First-principles data

Crystal & Symmetry & System & Theory & Remark & Result & measured \\
\hline
Cd6HgSeTe6 & Cm, #8 & - & r²SCAN & - & effective mass of electrons 0.07 m₀ & - \\
HfMo3N4 & P-3m1, #164 & - & PET-MAD-S 1.6 (machine-learned potential) & - & second-order elastic constant C44 232.5 GPa & - \\
ordered Mg0.5Zn0.5O & Cm, #8 & Cm atomic arrangement with 50% mixed pairs & WC & - & energy relative to the Cm ordering with 56% unlike pairs 0.608 meV per atom & - \\
Sc3Co2Ge3 & Cmcm, #63 & (001) biaxial strain, ε = -2% & r²SCAN & - & electronic density of states near the Fermi level (within about 0.4 eV) 0.575 states/eV per atom; strain energy per atom 10.02 meV per atom; average in-plane stress (tensile positive) -4.690 GPa & - \\
ScZnTl & P63/mmc, #194 & - & MACE-MPA-0 (machine-learned potential) & without LO-TO splitting & highest optical phonon frequency at Γ 205 cm^-1 & - \\
Ga2AlAs3 & P3m1, #156 & - & GGA-PBEsol & - & effective mass of electrons 0.05 m₀ & - \\
InGaSb2 & P3m1 & - & MACE-MPA-0 (machine-learned potential) & - & cell volume per atom 32.9 A^3/atom & - \\
Ge3Sn & P-6m2 & - & GFN1-xTB (tight binding) & - & Hill shear modulus 25.91 GPa; Young's modulus E in the Hill approximation 68.63 GPa; second-order elastic constant C11 97.80 GPa; second-order elastic constant C12 50.87 GPa; second-order elastic constant C13 43.11 GPa; second-order elastic constant C33 116.8 GPa & - \\
NbWTa2S3Te3Se2 & P3m1, #156 & -3% biaxial strain parallel to (0001), zero out-of-plane strain & rVV10 & doubtful & strain energy per atom 23.96 meV per atom & - \\
KLiMn3S6 & C2, #5 & at 12 GPa & GGA-PBEsol & doubtful & cell volume per atom 14.4 A^3/atom & - \\
Mo2S3Te & P-6m2 & P3m1 order with 12% unlike pairs & rev-vdW-DF2 & - & energy relative to the P3m1 ordering with 14% unlike pairs 7.486 meV per atom & - \\
Sn2HfRuO6 & P4/mmm & - & GGA-PBEsol & - & unit-cell edge length a 3.998 Å; lattice constant c 8.026 Å; density 7.937 g cm⁻³; nearest-neighbor distance averaged over all atoms 2.144 Å; min. Ru–1NN distance 1.956 Å; maximum distance from Ru to its first-shell neighbors 1.999 Å & - \\
Ti5Nb2N7 & C2/m, #12 & - & GGA-PBE & - & bulk elastic modulus 285 GPa & - \\
Ba2LaAg3O6 & P4/mmm, #123 & (110) biaxial strain, ε = +3% & GGA-PBEsol & - & cell volume per atom 17.8 A^3/atom & - \\
ZrTi2 & I4/mmm, #139 & - & GGA-PBEsol & - & cell volume per atom 18.4 A^3/atom & - \\
TaPO5 & C2/c, #15 & - & CHGNet 0.3.0 (machine-learned potential) & - & cell volume per atom 13.6 A^3/atom & TaPO5 (P21/c): volume 14.08 Å³/atom (diffraction) \\
TaSbO5 & Pm, #6 & (001) biaxial strain, ε = -4.5% & HSE06@PBE & - & theoretical lowest direct bandgap 4.443 eV & - \\
ordered Hf0.5Zr0.5SiO4 & Amm2, #38 & - & SCAN & - & theoretical lowest direct bandgap 3.748 eV & - \\
Cd6S3SeTe2 & P3m1, #156 & +3% biaxial strain parallel to (11-20), zero out-of-plane strain & GGA-PBEsol & - & strain energy per atom 18.36 meV per atom; average in-plane stress (tensile positive) 3.306 GPa & - \\
ZrWNi & Imma, #74 & AFM stacking of FM (110) layers & GGA-PBE & - & density 11.20 g cm⁻³; nearest-neighbor distance averaged over all atoms 2.710 Å & - \\
rock-salt CdTe & Fm-3m & - & DFT-LDA & - & cell volume per atom 26.3 A^3/atom & CdTe (F-43m): volume 34.01 Å³/atom (diffraction) \\
NiAs-type platinum monobismuthide & P63/mmc, #194 & - & WC & - & cell volume per atom 22.8 A^3/atom & volume 22.13 Å³/atom (diffraction) \\
WVO4 & Cmmm, #65 & +0.5% uniaxial deformation along [010] & GGA-PBE & - & unit-cell edge length a 6.646 Å; unit-cell parameter b 6.887 Å; lattice constant c 2.857 Å; density 7.589 g cm⁻³; nearest-neighbor distance averaged over all atoms 1.970 Å; min. O–1NN distance 1.942 Å & - \\
Hg4SSe2Te & Pm & - & Stillinger-Weber (force field) & - & bulk elastic modulus 52 GPa & - \\